Cu2Se (space group Pn-3m) was studied in r²SCAN0, where its mean atomic volume equals 23.5 Å³ per atom. Experiment gives Cu2Se (F-43m) a volume of 16.60 Å³/atom (diffraction).
CuAgZnSiTe4 (space group I-4, #82) was studied in SOGGA, where its mean atomic volume equals 27.1 Å³ per atom.
ScNi4Cu (space group F-43m, #216) was studied in mBEEF, where its mean atomic volume equals 12.2 Å³ per atom.
SrO2 (space group C2/c) was studied in HSE06, where its mean atomic volume equals 15.1 Å³ per atom. Measurements on SrO2 (I4/mmm) find a volume of 13.76 Å³/atom (diffraction).
Within TM, KIrSe2 (space group P-3m1, #164) is found to have a mean atomic volume of 22.8 Å³ per atom.
Within r²SCAN+rVV10+SOC, Ga3N2As (space group P3m1, #156) (under biaxial strain of +2% in the (10-10) plane) is found to have a mean atomic volume of 14.9 Å³ per atom.
Ca6SnS8 (space group Fm-3m, #225) was studied in SCAN, where its mean atomic volume equals 24.1 Å³ per atom.
Ir2Si3 (space group P63/mmc) was studied in r²SCAN, where its mean atomic volume equals 15.2 Å³ per atom.
Ca2Ni4B4ON (space group Cmmm, #65) was studied in HSE06, where its mean atomic volume equals 10.4 Å³ per atom.
NaCuAl2O4 (space group R-3m, #166) (m/n superlattice, m = 1, n = 1) was studied in LAK, where its mean atomic volume equals 9.4 Å³ per atom.
Within OFR2, Na2Bi2O2SSe (space group P4mm, #99) (uniaxial strain ε = +1.5% along [001]) is found to have a mean atomic volume of 18.9 Å³ per atom.
Within MACE-MPA-0 (machine-learned potential), FeMn4Ni4 (space group I4/mmm) (remark: not the ground state) is found to have a mean atomic volume of 11.6 Å³ per atom.
Ag2CO3 (space group P2_1/m, #11) was studied in r²SCAN, where its mean atomic volume equals 12.5 Å³ per atom. As measured, it has a volume of 12.57 Å³/atom (diffraction).
Within SevenNet-l3i5 (machine-learned potential), Mg4S2SeTe (space group I-42m) is found to have a mean atomic volume of 26.5 Å³ per atom.
BaSe2 (space group C2/c) was studied in r²SCAN, where its mean atomic volume equals 33.7 Å³ per atom. In experiments on it, the volume is 33.10 Å³/atom (diffraction).
InGaAl2P4 (space group Amm2, #38) (under biaxial strain of +0.5% in the (001) plane) was studied in GFN1-xTB (tight binding), where its mean atomic volume equals 22.8 Å³ per atom.